| Crystal | Symmetry | Case | Theory | Remark | Result | observed |
|---|---|---|---|---|---|---|
| Hg2CdSe3 | Cc, monoclinic | - | the study of doping limits (r2SCAN, against HSE06's band edges) | - | n-type Fermi-level limit below EC -0.971 eV; p-type dopability limit above the valence band edge 0.01 eV | - |
| cation-ordered orthorhombic zinc titanium nitride | - | (100) face, against: water | band alignment (HSE06, as a correction to r2SCAN+rVV10) | - | energy difference EC − E(H⁺/H₂) at pH 7 (HSE06, vacuum scale) 2.32 eV; VBM offset below the O₂/H₂O redox level at pH 7 (HSE06) 0.00 eV; lower of the HSE06 driving forces for hydrogen and oxygen evolution at pH 7 0.00 eV | - |
| Pd2AgGa | P4/mmm, tetragonal | - | r²SCAN | - | V/N 15 Å^3/atom | - |
| Th2TiO6 | P2_12_12_1, orthorhombic | - | r2SCAN+U | - | heat of formation -3.9 eV atom⁻¹ | - |
| ScOs2 | Fd-3m | - | r2SCAN+rVV10 | - | computed electronic band gap 0.0 eV | ScOs2 (C14, P63/mmc): band gap 0 eV (a metal, no gap) |
| BaAl11 | I4_1/amd, tetragonal | (210) face | r²SCAN | - | surface formation energy 0.8 J m⁻² | - |
| lanthanum zirconium oxide pyrochlore | - | - | r2SCAN+rVV10 | - | V/N 14 Å^3/atom | volume 14.26 Å³/atom (diffraction) |
| YRhZn2 | Cmcm | - | r²SCAN | - | K0 96 GPa | - |
| GaAlP2 | P-4m2 | - | derived from HSE06, and from the study of doping limits (r2SCAN, against HSE06's band edges) | - | doping-limit window width 3.04 eV | - |
| Ca2V3O8 | C2/m | (31-1) surface | band alignment (HSE06, as a correction to r2SCAN+rVV10) | - | HSE06 limiting barrier height for carriers from GaAs -0.04 eV; hole barrier height Φh from GaAs (HSE06, most stable facet) 1.00 eV; ΔEc relative to GaAs (HSE06, most stable surface) -0.04 eV | - |
| TiNi6Zn5 | Cmmm, orthorhombic | (021) face, spin-paired calculation | r²SCAN | - | surface formation energy 1.6 J m⁻² | - |
| Pb16Ti15TaO48 | I4mm, tetragonal | - | r²SCAN | - | heat of formation -2.5 eV atom⁻¹ | - |
| TbPt2In | P6_3/mmc, hexagonal | - | r²SCAN | - | K0 136 GPa | - |
| 2H-NbSe2 | P63/mmc | - | r2SCAN+rVV10 | - | V/N 23 Å^3/atom | volume 21.44 Å³/atom (diffraction) |
| CuSn2Sb3 | Cc | compare: mixture | LDA against the same mixture relaxed again | - | energy above the competing phase assemblage in the local-density approximation 85 meV per atom | - |
| wolframite-type magnesium wolframate | P2/c, monoclinic | - | r2SCAN+U, of the electrons alone, at long wavelengths | - | optical anisotropy Δn 0.206; refractive index 2.015 | refractive index 2.0478 (at 633 nm, middle principal value, prism coupler) |
| NiAs-type palladium monoantimonide | - | (10-10) face | r2SCAN+rVV10 | - | surface formation energy 1.0 J m⁻² | - |
| 3R-TaS2 | R3m | - | r2SCAN+rVV10 | - | energy cost of exfoliation per unit area (ΔE_exf) 22.5 meV/Å^2; exfoliation energy without dispersion correction 4.33 meV/Å^2 | - |
| tetragonal sodium metatantalate | - | - | r2SCAN+rVV10 | - | heat of formation -2.9 eV atom⁻¹ | NaTaO3 (orthorhombic perovskite, Pnma): formation enthalpy -1378 kJ/mol (powder, 298 K, oxide melt solution calorimetry with thermochemical cycle) |
| PbCuO2 | Imma, orthorhombic | - | r²SCAN | - | max. atomic moment 0.54 Bohr magnetons; μ_0M_s 0.00 T; energy of the lowest non-ferromagnetic order relative to the ferromagnetic state -80 meV per magnetic atom | - |
| CaScBi | P4/nmm, tetragonal | - | r2SCAN+rVV10 | - | mass density 5.74 g/cm^3; E_hull (compound itself excluded from the hull) 38 meV per atom; cohesive energy of the solid 3.79 eV atom⁻¹; D(EF) 0.69 per eV per atom | - |
| copper metagermanate (CuGeO3) | P2_1/c, monoclinic | - | r2SCAN+U+rVV10 | - | V/N 10 Å^3/atom | CuGeO3 (Pmma): volume 11.98 Å³/atom (diffraction) |
| Cs2PbO2 | P-1 | Ag on Pb's site | r2SCAN+rVV10, against HSE06's band edges | - | defect acceptor level above the valence band edge 0.98 eV; ionization energy of the deepest defect level, measured from the nearer band edge 0.98 eV | - |
| NaTl-type LiZn | - | - | r²SCAN | - | mean E_vac for a set of vacancies 0.70 eV | - |
| CoNb3Se8 | P-6m2, hexagonal | - | r2SCAN+rVV10 | the magnetic order is undecided | net spin moment 0.0 Bohr magnetons per atom | - |
| Ag4Al3 | Immm, orthorhombic | (017) face | r²SCAN | - | WF 4.5 eV | - |
| Mn3WO6 | R3 | - | r²SCAN | - | V/N 11 Å^3/atom | Mn3WO6 (R-3): volume 11.96 Å³/atom (diffraction) |
| caesium aluminate (CsAlO2) | Fd-3m, cubic | (111) face | r²SCAN | - | valence band maximum below the vacuum level 3.0 eV | - |
| Nd3Cu2Ga3 | Cmcm, orthorhombic | - | r²SCAN | - | K0 66 GPa | - |
| Ta2V3Ge | P63/mmc | (10-10) surface | r²SCAN | - | WF 4.4 eV | - |
| Ho3SbO7 | Cmcm, orthorhombic | (110) face | r²SCAN | - | surface formation energy 1.4 J m⁻² | - |
| Ba6PtTi5O18 | P3m1, trigonal | element: Pt | PBEsol+U+V (U and V by linear response) | - | largest atomic magnetic moment from PBEsol+U+V 0.00 Bohr magnetons | - |